DFT results

Q: What does DFT (PBE) give for KLaTi₂O₆ [Amm2]?
A: The mean electron effective mass is 0.97 m_e.

Q: What does DFT-LDA give for ZnSiN₂ [P6̄m2]?
A: The density of states within about 0.2 eV of the Fermi level is 0.392 states/eV per atom.

Q: What does PET-OMat-S (machine-learned potential) give for CoNiAl₃ [R3m] (biaxial ε∥ = -2%, (0001) plane)?
A: The energy relative to the unstrained cell is 6.535 meV/atom and the mean in-plane stress, positive in tension is -3.608 GPa.

Q: What does RPBE give for AgCuAu₂Sn₂ [Cmcm]?
A: The formation energy is -0.1 eV/atom.

Task: estimate the MACE-MPA-0 (machine-learned potential) result for Hf₅NbC₆ [C2/m].
Answer: volume 12 Å³/atom

Q: What does PET-MAD-S 1.6 (machine-learned potential) give for smithsonite (ZnCO₃) [R3̄c] (ε_[0001] = -3.6%, uniaxial)?
A: The volume is 9 Å³/atom.
In experiments on unstrained ZnCO3 (R-3c), the volume is 9.39 Å³/atom (diffraction).

Task: estimate the DFT (PBE) result for BaNi₂PAs [P4mm] (magnetic moments reversed on every other (001) plane).
Answer: density of states within about 0.4 eV of the Fermi level 0.636 states/eV per atom, largest spin moment on one atom 0.341 μB and energy relative to the ferromagnetic start 2.20 meV per Ni atom

Task: estimate the Stillinger-Weber (force field) result for ordered ZnS₀.₅Se₀.₅ [P3m1] (ε_[0001] = -1%, uniaxial).
Answer: volume 21 Å³/atom

Task: estimate the r2SCAN meta-GGA result for ordered Zr₀.₂₅Ti₀.₇₅Si [Pm] (biaxial ε∥ = -1%, (001) plane).
Answer: lattice constant a 5.034 Å, lattice constant b 3.638 Å, lattice constant c 6.711 Å, density 4.692 g/cm³, mean distance to the nearest neighbour 2.493 Å and shortest distance from Ti to its first shell of neighbours 2.557 Å

Task: estimate the r2SCAN+D4 result for Hg₃SeTe₂ [C222] (remark: doubtful: it includes the strain energy of another functional's geometry).
Answer: energy relative to the I-4m2 order -0.012 meV/atom

Task: estimate the DFT (PBE) result for Sc₂FeBiO₆ [R3].
Answer: net magnetic moment 0.5 μB/atom

Task: estimate the SCAN result for CrMoN₂ [Cm] (biaxial ε∥ = -1.2%, (100) plane) (remark: doubtful: the cells may differ in a second way, such as a distortion that only some of them made, so their differences needn't come from the stated change).
Answer: density of states within about 0.4 eV of the Fermi level 0.456 states/eV per atom

Q: What does DFT (PBE) give for Sm₆Ni₁₆P₇ [Fm3̄m]?
A: The lattice constant a is 11.74 Å.

Q: What does DFT (PBE) give for CaZnO₂ [P3m1]?
A: The computed smallest direct gap is 1.799 eV.

Task: estimate the DFT-LDA result for ordered SrBr₁.₅I₀.₅ [P6̄m2].
Answer: mean electronic relative permittivity 2.854, long-wavelength refractive index (mean over directions) 1.690 and birefringence (extraordinary less ordinary index) 0.164

Task: estimate the DFT (PBEsol) result for Mg₄GeBr₄ [P4̄3m].
Answer: formation energy -0.8 eV/atom

Task: estimate the rigid-ion Morse (force field) result for Mg3ZnO4 [Pm-3m] (+2% biaxial strain in the (001) plane, other dimensions held) (remark: without LO-TO splitting).
Answer: highest zone-center phonon frequency 632 cm-1

Task: estimate the DFT (PBE) result for AgZn [P4/mmm] (+1.5% shear deformation between [110] and [001]).
Answer: density of states within about 0.2 eV of the Fermi level 0.253 states/eV per atom, mean Fermi velocity 14.11 10⁵ m/s, energy relative to the unstrained cell 0.622 meV/atom and shear stress 0.777 GPa

Q: What does DFT-LDA give for CdZnGa4O8 [F-43m] (-3.6% biaxial strain in the (110) plane, other dimensions held)?
A: The mean electron effective mass is 0.25 m_e.

Q: What does DFT-LDA give for B₃NP₂ [Imm2] (biaxial ε∥ = +1%, (100) plane) (remark: doubtful)?
A: The mean electron effective mass is 0.40 m_e.

Q: What does DFT (PBEsol) give for ordered Ga₀.₇₅Al₀.₂₅As [R3m]?
A: The computed band gap is 0.6 eV.
Measurements on Ga0.75Al0.25As (alloy, F-43m) find a band gap of 1.81 eV (film, 300 K, direct, reflectivity).

Q: What does DFT (PBEsol) give for rutile SnO2 [P42/mnm]?
A: The lattice constant a is 4.771 Å, the lattice constant c is 3.213 Å, the density is 6.844 g/cm³, the mean distance to the nearest neighbour is 2.066 Å, the shortest distance from O to its first shell of neighbours is 2.066 Å and the longest distance from O to its first shell of neighbours is 2.071 Å.
When it is measured, a = 4.74, c = 3.188 Å (rutile) and the density is 6.99 g/cm³.

Task: estimate the DFT-LDA result for Co2Ni2SiGe3 [Pm].
Answer: density of states within about 0.2 eV of the Fermi level 0.362 states/eV per atom

Task: estimate the DFT (PBEsol) result for AgCuAl2 [P3m1] (remark: without LO-TO splitting).
Answer: highest zone-center phonon frequency 336 cm-1